DFT results

1. cesium beryllium arsenide (CsBeAs) (P-6m2): GW (G0W0@PBE) theoretical VBM–CBM gap 1.53 eV
2. ordered SnSe0.2Te0.8 (R-3m), constrained to the Pb5SeTe4 lattice: r²SCAN theoretical VBM–CBM gap 0.24 eV
3. MgHfPtZn intermetallic (F-43m), (001) plane strained biaxially by +1.5%: HSE12s lowest zone-centre optic mode frequency (negative when imaginary) 88.15 cm⁻¹
4. MoTiSi3C5 (P3m1): PBEsol ΔH_f 0.05 eV per atom
5. Ta2P (P-62m): revTPSS ΔH_f -0.68 eV per atom
6. KAu2PSe4 (I222), at 1.5 gigapascals: HISS theoretical minimum direct energy gap 1.890 eV
7. ordered AgIn0.5Ga0.5Te2 (I-4), at 4 gigapascals: PBEsol (remark: without LO-TO splitting) highest Γ-point phonon frequency 218 cm⁻¹
8. Li3TaO4 (C2/m), +2% biaxial strain in the (001) plane, other dimensions held: LMBJ theoretical VBM–CBM gap 4.39 eV [observed: unstrained Li3TaO4 (alloy, Fm-3m): band gap 4.65 eV]